Formula & Symmetry & Case & Theory & Remark & Result & measured \\
\hline
WMoSeS₂Te & - & two-dimensional (2D) nanosheet & r²SCAN & doubtful: it includes the strain energy of another functional's geometry & mixing enthalpy ΔH_mix with respect to WMoS₃Te and WMoSe₃Te in the same 2D structure 17.81 meV per atom & - \\
MgSiO₃(100) slab & C2/m & 10.4 Å film & rigid-ion Morse (force field) & - & surface energy γ 1.23 J/m² & - \\
YGaAlN3 & Cc & - & r²SCAN+D3(BJ)-ATM & - & hole conductivity effective mass (directional harmonic mean) 1.226 m₀ & - \\
L12 Ni3Mn & Pm-3m & - & MACE-MPA-0 (machine-learned potential) & - & volume per atom 11.4 Å3/atom & volume = 11.60 Å³/atom (diffraction) \\
YInSc₄N₆ & Cmmm & neutral point defect In_Sc (site 2 of 2), 24-atom cell, from the pure elements & LDA & - & formation enthalpy 4.63 eV & - \\
monoclinic InSe & - & two-dimensional (2D) nanosheet, 3 layers & HSE06@PBE & - & VBM depth below vacuum 5.84 eV & - \\
In₅Ga₂AlSb₈ & Amm2 & neutral point defect In_Sb (next to 2 Ga and 2 In), 32-atom cell, from the pure elements & PBEsol+D3(BJ) & doubtful: it includes the strain energy of another functional's geometry & formation enthalpy 1.35 eV & - \\
AlIn₅As₆(010) slab & Cm & 12.7 Å film & RPBE & - & theoretical bandgap 0.87 eV & - \\